According to r²SCAN, LaFe₄Al₈ (I4/mmm, tetragonal) (spins ferromagnetic) has a D(E) averaged from about 0.4 eV below to about 0.4 eV above EF of 0.517 states/eV per atom, a spin polarization ratio near the Fermi energy of -41.00 % and a largest atomic spin magnetic moment of 2.118 Bohr magnetons.

According to r²SCAN, In₄PAsBiSb (Pm, monoclinic) has a theoretical energy band gap of 0.00 eV.

According to GGA-PBEsol, Sc4PSe3 (I4/mmm) (on the lattice of Sc4AsSe3) has a D(E) averaged from about 0.2 eV below to about 0.2 eV above EF of 0.443 states/eV per atom, an arithmetic mean of the Voigt and Reuss shear moduli of 49.80 GPa, a Hill-averaged Young's modulus of 124.8 GPa, a C11 of 202.8 GPa, a C12 of 28.49 GPa and a C13 of 29.38 GPa.

At the GGA-PBEsol level, Cs₂UBr₆ (Fm3̄m, cubic) shows a magnetic moment per atom of 0.22 Bohr magnetons per atom.

At the HSE level, Au₂CdSiS₂Se₂ (Fmm2, orthorhombic) (remark: doubtful) shows a hole effective mass (harmonic mean over directions) of 0.529 m_e.

At the GGA-PBEsol level, TaCoGe (P4₂/mmc, tetragonal) shows an atomic volume of 15.5 Å^3/atom.

According to HSE, In2HfBr2I4 (C2/m) (-3% biaxial strain in the (100) plane) has a theoretical energy band gap of 2.66 eV.

At the r²SCAN level, ordered SrAl₁.₅Ga₀.₅Se₄ (Pm, monoclinic) shows a theoretical direct gap Eg,dir of 3.211 eV.

At the HSE level, CoPd₄Sn₅ (P4/mmm, tetragonal) shows a D(E) averaged from about 0.2 eV below to about 0.2 eV above EF of 0.326 states/eV per atom.

At the EAM (force field) level, MgFePd₆ (Fmm2, orthorhombic) shows an atomic volume of 15.0 Å^3/atom.

According to non-SCC DFTB+LJ (tight binding), C20H10N2 (P-1) (at 6 GPa) (remark: doubtful) has a hole effective mass (harmonic mean over directions) of 4.155 m_e.

At the BEEF-vdW level, La₄Ag₃Au (P4/mmm, tetragonal) (at 2 GPa) shows a D(E) averaged from about 0.2 eV below to about 0.2 eV above EF of 1.162 states/eV per atom.

According to r2SCAN+rVV10, Ti₂ZrSe₂Te₄ (P3m1, trigonal) (+0.8% biaxial strain in the (0001) plane) has a D(E) averaged from about 0.2 eV below to about 0.2 eV above EF of 0.510 states/eV per atom, a strain energy of 1.231 meV atom⁻¹ and a direction-averaged in-plane stress σip (positive for tension) of 0.891 GPa.

According to MACE-MPA-0 (machine-learned potential), MnRu₂PtNi₄ (P4/mmm, tetragonal) has a C44 of 134.6 GPa, a Hill-averaged Poisson ratio of 0.306, a longitudinal sound velocity vl (polycrystalline) of 5.602 km s⁻¹, an isotropic aggregate VS of 2.959 km s⁻¹ and an elastic Debye temperature θD of 422.5 K.

According to PBEsol+SOC, TaAgCu (P4/nmm, tetragonal) has a D(E) averaged from about 0.2 eV below to about 0.2 eV above EF of 0.416 states/eV per atom.

According to PBEsol+SOC, UAg2Si2 (I4/mmm) has a D(E) averaged from about 0.2 eV below to about 0.2 eV above EF of 1.420 states/eV per atom, a largest atomic spin magnetic moment of 1.894 Bohr magnetons and a magnitude of the largest atomic orbital magnetic moment of 2.387 Bohr magnetons.

According to PET-OMAD-S (machine-learned potential), La3RuSn (Pm-3m) has an arithmetic mean of the Voigt and Reuss shear moduli of 15.15 GPa, a Hill-averaged Young's modulus of 41.47 GPa, a C11 of 92.92 GPa, a C12 of 32.50 GPa, a C44 of 9.17 GPa and a Hill-averaged Poisson ratio of 0.369.

According to HSE03, Ruddlesden-Popper Sr₂TiO₄ (I4/mmm, tetragonal) (+4.5% uniaxial strain along [110]) has a theoretical energy band gap of 3.05 eV. Measurements on unstrained Sr2TiO4 (I4/mmm) find a band gap of 3.5 eV (powder, UV-Vis against BaSO4).

At the HSE level, Ga4B2N4AsP (Cm) (remark: doubtful) shows a hole effective mass (harmonic mean over directions) of 0.328 m_e.

At the GGA-PBEsol level, Li3Ge (Fm-3m) shows an atomic volume of 14.6 Å^3/atom.

At the HSE level, rutile VO₂ (P4₂/mnm, tetragonal) (spins parallel) shows a magnetic moment per atom of 0.33 Bohr magnetons per atom.

According to r²SCAN, Hf₅MnRh₄ (P4/mmm, tetragonal) has an atomic volume of 16.8 Å^3/atom.

At the HSE level, Zr2N2Te (Immm) (+2% biaxial strain in the (001) plane) shows a theoretical energy band gap of 0.91 eV.

According to PBEsol+SOC, Ta₂Fe₃Co (R3̄m, rhombohedral) (spins parallel) has a D(E) averaged from about 0.2 eV below to about 0.2 eV above EF of 1.317 states/eV per atom, a largest atomic spin magnetic moment of 1.112 Bohr magnetons and a magnitude of the largest atomic orbital magnetic moment of 0.068 Bohr magnetons.